Calculated properties

crystal	symmetry	case	method	remark	result	experimental value
ZrIr2Si	Cmcm, #63	-2.25% isotropic strain within the (010) plane	r2SCAN meta-GGA	-	distance from Zr to its farthest first-shell neighbor 3.327 Å; relative change in the (010) interplanar spacing 2.176 %	-
SnMgS2	I-42d, #122	-	MN15	-	calculated band-gap energy 2.30 eV	-
Al6BP7	R3m, #160	-	mBEEF	doubtful: it includes the strain energy of another functional's geometry	ΔEf -0.60 eV atom⁻¹	-
InAlO3	R3c, #161	-	HSE06 hybrid DFT	-	calculated band-gap energy 4.12 eV	-
ordered IrNiGe1.5Si0.5	Pm, #6	+3% biaxial strain in (010), no Poisson relaxation	r2SCAN meta-GGA	-	mean NN distance 2.435 Å; shortest Si–neighbor distance in the first coordination shell 2.397 Å; distance from Si to its farthest first-shell neighbor 2.542 Å	-
Ta2IrAl5	C2/m, #12	-	r2SCAN+SOC	-	mean density of states in a window of roughly ±0.2 eV centred on EF 0.480 states/eV per atom	-
Mg2AgF5	Cmcm	-	HSE06 hybrid DFT	-	atomic volume 12.7 Å³/atom	-
LN-type ZnTiO3	-	+1.2% [0001] uniaxial strain	r2SCAN meta-GGA	-	calculated band-gap energy 3.23 eV	unstrained ZnTiO3 (R-3): band gap = 3.1 eV
ordered Ba0.5Sr0.5TiO3	P4/mmm, #123	+0.8% isotropic strain within the (001) plane	PET-OMat-S (machine-learned potential)	-	atomic volume 12.8 Å³/atom	-
TiBr2I2	Cmmm, #65	-	rev-vdW-DF2	doubtful: the gap is so narrow that the bands may be inverted	hole eff. mass (directional harmonic avg.) 1.207 m_0	-
CaCoF5	C2/m, #12	-3% isotropic strain within the (001) plane	r2SCAN meta-GGA	-	lattice parameter a 7.335 Å; lattice parameter b 8.156 Å; c-axis lattice parameter 7.334 Å; mass per unit volume 3.351 g/cm^3; mean NN distance 1.920 Å; shortest Co–neighbor distance in the first coordination shell 1.840 Å	-
Ca2FePtO6	R-3, #148	-	SevenNet-0 (machine-learned potential)	-	atomic volume 11.9 Å³/atom	-
Co2Cu5Ni5	C2/m, #12	at the lattice parameters of Co2Pt5Ni5	PBEsol+DMFT	-	calculated band-gap energy 0.00 eV	-
VWGe4	C2/m	-0.8% biaxial strain in the (100) plane	r2SCAN meta-GGA	-	mean density of states in a window of roughly ±0.2 eV centred on EF 0.354 states/eV per atom; E_strain 2.391 meV per atom; average in-plane stress (σxx + σyy)/2 (tensile > 0) -3.077 GPa	-
CuMoO4-III	-	-	DFT (PBEsol)	doubtful	atomic volume 10.9 Å³/atom	volume = 11.13 Å³/atom (diffraction)
Ca2Ir4CdSi3	P-4m2, #115	-	AM05	-	ΔEf -0.66 eV atom⁻¹	-
Ir3RuO8	Immm, #71	-	PBEsol+DMFT	-	calculated band-gap energy 0.00 eV	-
ordered GeZnS1.5Te0.5	Cm, #8	at the lattice parameters of Ge2Sn2S3Te	DFT (PBEsol)	-	mean NN distance 2.409 Å; average distance from the Zn site to its 6 nearest neighbors 2.718 Å	-
GaAl6BN8	P3m1, #156	-	DFT (PBEsol)	-	atomic volume 10.0 Å³/atom	-
α-O	C2/m, #12	at 3 GPa	HISS	-	me* 1.46 m_0	-
WSSe	P-6m2, #187	P-6m2 site ordering, fraction of unlike pairs = 7%	PET-OMAD-S+D3(BJ) (machine-learned potential)	-	energy per atom referenced to the P3m1 atomic arrangement 0.190 meV per atom	-
CuCrTe2	R-3m, #166	-	DFT (PBEsol)	-	net magnetic moment μ 0.75 Bohr magnetons per atom	-
Y3NiZn2Al3	P-62m, #189	-1% [0001] uniaxial strain	r2SCAN meta-GGA	-	mean density of states in a window of roughly ±0.2 eV centred on EF 0.581 states/eV per atom; E_strain 0.350 meV per atom; uniaxial normal stress (compression negative) -0.452 GPa	-
UTi2	Fd-3m, #227	-	r2SCAN meta-GGA	-	softest optical mode frequency at q = 0 (negative if unstable) 61.79 1/cm	-
Ni2RhAl5	P2	-	SevenNet-l3i5 (machine-learned potential)	-	atomic volume 13.6 Å³/atom	-
YSc3Pd8Cu4	Immm, #71	+0.75% [001] uniaxial strain	DFT (PBEsol)	-	atomic volume 15.3 Å³/atom	-
CdZnO2	P3m1	+1% uniaxial strain along [1-100]	DFT (PBEsol)	-	E_strain 0.283 meV per atom; uniaxial normal stress (compression negative) 0.723 GPa	-
Ta3W2Mo	Cmmm	+1% biaxial strain in the (100) plane	r2SCAN meta-GGA	-	mean density of states in a window of roughly ±0.4 eV centred on EF 0.752 states/eV per atom; average in-plane stress (σxx + σyy)/2 (tensile > 0) 2.423 GPa	-
WRuCo4	F-43m, #216	-	DFT-LDA	-	mean density of states in a window of roughly ±0.2 eV centred on EF 1.689 states/eV per atom; electron spin polarization in an energy window around EF -36.68 %; largest atomic spin magnetic moment 0.437 μ_B	-
YZnSb	P6_3/mmc, #194	-	PET-OMAD-S (machine-learned potential)	without LO-TO splitting	ω_max(Γ) 183 1/cm	-
TaW3SSe7	P3m1	-	GFN1-xTB (tight binding)	-	atomic volume 18.4 Å³/atom	-
Sc4GeAsTe2	P2/m, #10	-	HSE06 hybrid DFT	without LO-TO splitting	ω_max(Γ) 261 1/cm	-